DFT results

crystal	space group	case	measured	theory	remark	IP [eV]
(1 1 0)-oriented chalcopyrite AlCuS2 surface	-	9.4 Å thick	-	HSE06 hybrid DFT	-	6.4
(0 0 1)-oriented cotunnite-type ThS2 surface	-	8.6 Å thick	-	PBE0	-	7.7
(1 0 0)-oriented Al2LiNaSe4 surface	C2221	9.1 Å thick	-	GGA-PBEsol	-	4.9
WSiC2	P63mc	(11-20) surface, 6.2 Å film	-	GGA-PBEsol	-	5.0
huanzalaite (WMgO4)	-	(0 1 0) surface, 17.3 Å thick	-	GGA-PBE	-	6.9
zinc-blende ZnS	F-43m	(110) surface, 5.7 Å film	ionisation energy 7.5 eV ((110) face, photoemission)	GGA-PBEsol	-	6.0
(1 0 0)-oriented perovskite ZrBaS3 surface	Pnma	14.2 Å thick	-	GGA-PBEsol	-	6.0
GaAlNP	P3m1	(11-20) surface, 6.9 Å film	-	DFT-LDA	-	5.4
Pt3SSe5	-	Sb on the S site (SbS) in a sheet, sublattice concentration 1/4	-	HSEsol	doubtful: the k-mesh, or the interpolation on it, may be too coarse	6.0
(1 0 0)-oriented GaB2N3 surface	Imm2	6.8 Å thick	-	r2SCAN meta-GGA	-	5.9
(0 0 1)-oriented TaCuS3 surface	Pnma	5.8 Å thick	-	HSE06 hybrid DFT	-	6.1
(11-20)-oriented Al2Ga3As5 surface	R3m	8.1 Å thick	-	GGA-PBE	-	5.1